DFT results

Calculations on Cr12B3As2P4 (Pm) with DFT-PBE yield a volume of 12 Å³ per atom.
With PBE+D3(BJ), we obtain for trigonal Tl4Ga4S3Se5 (P3m1, No. 156) a volume of 26 Å³ per atom.
Calculations on hexagonal Sc3AlN4 (P-6m2, No. 187) with PET-MAD-S 1.6 (machine-learned potential) yield a volume of 13 Å³ per atom.
Calculations on monoclinic Mo4S3Te5 (Pm, No. 6) ((001)-plane biaxial strain: +3%) with PBE+D3(BJ) yield a volume of 23 Å³ per atom.
With DFT-PBEsol, we obtain for hexagonal Mn2AlSb3 (P-6m2, No. 187) (under 9 GPa pressure) a volume of 18 Å³ per atom.
With DFT-r2SCAN, we obtain for 4H-germanium (P63/mmc, No. 194) a volume of 23 Å³ per atom. In the lab, Ge (Fd-3m) shows a volume of 22.64 Å³/atom (298 K, diffraction).
Calculations on orthorhombic Sc2AlN3 (Immm, No. 71) with PW91 yield a volume of 11 Å³ per atom.
With MACE-MPA-0 (machine-learned potential), we obtain for ScGa3O6 (R3) a volume of 11 Å³ per atom.
With PET-MAD-S 1.6 (machine-learned potential), we obtain for ZrZnP (P-62m) a volume of 16 Å³ per atom.
With SevenNet-l3i5 (machine-learned potential), we obtain for tetragonal LaFeO2S (P4/mmm, No. 123) a volume of 15 Å³ per atom.
Calculations on BaTeF6 (Fdd2) with DFT-PBEsol yield a volume of 16 Å³ per atom. Experimentally, BaTeF6 (Fdd2) has a volume of 16.11 Å³/atom (diffraction).
Calculations on rhombohedral Pt3Zn3Sn2 (R3m, No. 160) with DFT-PBEsol yield a volume of 19 Å³ per atom.
Calculations on wurtzite ZnO (P63mc) (-0.75% biaxial strain in the (0001) plane) with PBE+D3(BJ) yield a volume of 12 Å³ per atom. Experiment gives unstrained ZnO (P63mc) a volume of 11.90 Å³/atom (293 K, diffraction).
With DFT-PBE, we obtain for rhodium a volume of 14 Å³ per atom. Measurements on Rh (Fm-3m) find a volume of 13.75 Å³/atom (diffraction).
Calculations on Li2AgF3 (P-3m1) with DFT-PBE yield a volume of 10 Å³ per atom.
Calculations on trigonal Al3GaN4 (P3m1, No. 156) with PET-OMat-S (machine-learned potential) yield a volume of 11 Å³ per atom.
With DFT-PBE, we obtain for orthorhombic PbHfS3 (Pnma, No. 62) a volume of 25 Å³ per atom. As measured, it has a volume of 23.40 Å³/atom (diffraction).
Calculations on monoclinic In2GaAl2P5 (Cm, No. 8) ((100)-plane biaxial strain: +1.5%) with DFT-PBEsol yield a volume of 23 Å³ per atom.
Calculations on KTiO3 (P4mm) with PW91 yield a volume of 15 Å³ per atom.
With SevenNet-l3i5+D3(BJ) (machine-learned potential), we obtain for Al2PAs (R3m) (+1.5% uniaxial strain along [11-20]) a volume of 21 Å³ per atom.
Calculations on cubic Li2MgHg (Fm-3m, No. 225) with PET-MAD-S 1.6 (machine-learned potential) yield a volume of 18 Å³ per atom.
With PBEsol+D3(BJ), we obtain for Janus SnSSe (P3m1) (+2.4% biaxial strain in the (0001) plane) a volume of 23 Å³ per atom.
With DFT-PBE, we obtain for α-cuprous aluminum tetrachloride a volume of 26 Å³ per atom. Experimentally, CuAlCl4 (Pna21) has a volume of 25.06 Å³/atom (293 K, diffraction).
With DFT-r2SCAN, we obtain for rhombohedral Mg2AsBr (R3m, No. 160) (under 8 GPa pressure) a volume of 24 Å³ per atom.
Calculations on ScInO3 (R3c) with DFT (LDA) yield a volume of 12 Å³ per atom.
Calculations on monoclinic In6PAs4Sb (Pm, No. 6) ((001)-plane biaxial strain: -2%) with DFT-r2SCAN yield a volume of 28 Å³ per atom.
With EAM (force field), we obtain for hexagonal Mg2Ni ((10-10)-plane biaxial strain: +2.4%) a volume of 20 Å³ per atom. In experiments on unstrained Mg2Ni (P6222), the volume is 17.17 Å³/atom (diffraction).
With DFT-PBEsol, we obtain for tetragonal Ti2RuAl3 (I-4m2, No. 119) ((001)-plane biaxial strain: +1.2%) a volume of 15 Å³ per atom.
Calculations on monoclinic HfSnO4 (P2/c, No. 13) with DFT-PBEsol yield a volume of 12 Å³ per atom.
Calculations on CuNi3 (Pm-3m) with DFT (LDA) yield a volume of 10 Å³ per atom.
With rVV10, we obtain for HgSn2ZnO4 (P4/nmm) a volume of 17 Å³ per atom.
Calculations on SnCu3O4 (P2/m) (at 1.5 GPa) with PET-OMat-S (machine-learned potential) yield a volume of 13 Å³ per atom.